Calculated properties

Within rev-vdW-DF2, NaCl-type YbAs is found to have a B0 of 62 GPa. Measurements on it find a bulk modulus of 85 GPa (295 K, synchrotron powder X-ray diffraction under pressure).

Within HSE06, hexagonal WC (P-6m2) is found to have an E_form of -0.18 eV per atom. Experiment gives it a formation enthalpy of -9.1 kcal/mol, or -0.197 eV/atom (hexagonal).

B2 RhGa was studied in HSEsol, where its volume per atom equals 13.2 Å^3/atom. Experiment gives RhGa (Pm-3m) a volume of 13.55 Å³/atom (diffraction).

Within r²SCAN, corrected for spin-orbit coupling, Na2W2O7 (No. 64) is found to have a calculated minimum direct energy gap of 4.17 eV.

huntite-type GdFe3(BO3)4 was studied in HSE06+D3, Reuss's bound, as under hydrostatic pressure, where its B0 equals 178 GPa.

Within HSE06, thortveitite-type Mn2P2O7 is found to have a volume per atom of 11.6 Å^3/atom. Experiment gives it a volume of 11.45 Å³/atom (diffraction).

HoMnO3 (No. 185) was studied in HSE06+D3 (remark: 4f levels left out), where its calculated minimum direct energy gap equals 2.71 eV. Experimentally, it has an optical gap of 1.35 eV (powder, absorption edge).

Within r²SCANh, SrGa2S4 (No. 70) is found to have a static dielectric constant ε0 of 8.4. In the lab, it shows a static permittivity of 14 (orthorhombic).

Within AM05, B1 MnO is found to have a volume per atom of 10.4 Å^3/atom. As measured, it has a volume of 10.96 Å³/atom (diffraction).

BeAlSiO4(OH) (P21/c) was studied in revPBE, where its lattice parameter along the a axis equals 4.713 Å, its unit-cell edge length b equals 14.597 Å, its c-axis length equals 4.857 Å and its unit-cell angle β equals 100.46 degrees. As measured, it has c = 4.633 Å (euclase, monoclinic, single crystal, 300 K, P21/a setting, single-crystal XRD, on the paper's own axes).

antifluorite Mg2Pb was studied in PBE+D3, where its volume per atom equals 26.2 Å^3/atom. In experiments on it, the volume is 26.62 Å³/atom (diffraction).

Within PBE0, RbCu2VS4 (Ama2) is found to have a volume per atom of 23.8 Å^3/atom. In experiments on RbCu2VS4 (Ama2), the volume is 22.71 Å³/atom (293 K, diffraction).

Within PBEsol, LiV3O8 (No. 11) (remark: the highest of several in any direction) is found to have an ωLO(Γ) of 1042 cm⁻¹.

ZrSiS (No. 129) was studied in optB86b-vdW, where its E_form equals -1.32 eV per atom.

cryolite-type K3YF6 (No. 14) was studied in BLYP, where its maximum phonon frequency at Γ with the non-analytical term correction equals 440 cm⁻¹.

Within r²SCANh, Mn2Mo3O8 (P63mc) is found to have a net magnetic moment μ of 0.00 μB per atom.

Within HSE06+D3, SrBi2Nb2O9 (No. 36) (remark: without LO-TO splitting) is found to have a highest optical phonon frequency at Γ of 928 cm⁻¹.

alpha-Na3SbS4 was studied in MS2, where its E_form equals -0.87 eV per atom.

Within r²SCANh, B2 TlCl is found to have a volume per atom of 28.3 Å^3/atom. When TlCl (Pm-3m) is measured, the volume is 29.68 Å³/atom (diffraction).

Ni2TaAl (No. 225) was studied in MS2, where its lattice parameter along the a axis equals 5.918 Å. Experiment gives it a = 5.949 Å (Cu2MnAl type).

perovskite SmCrO3 was studied in MS2, where its longitudinal wave velocity vl equals 6.70 km/s, its shear-wave speed equals 3.65 km/s and its TD equals 540 K.

orthorhombic perovskite TbFeO3 (on the r2SCAN+U structure) was studied in HSE06 (remark: on the structure from r²SCAN+U, of the electrons alone, at long wavelengths), where its real part of the refractive index equals 2.24 and its linear birefringence equals 0.0489.

YGG (Y3Ga5O12) was studied in r²SCAN+rVV10, where its volume per atom equals 11.5 Å^3/atom. Measurements on it find a volume of 11.55 Å³/atom (diffraction).

pyrite-type PtSb2 (Pa-3) (on the r2SCAN structure) was studied in HSE06 with spin-orbit coupling, where its calculated VBM–CBM gap equals 0.10 eV. Experimentally, PtSb2 (Pa-3) has a band gap of 0.1 eV.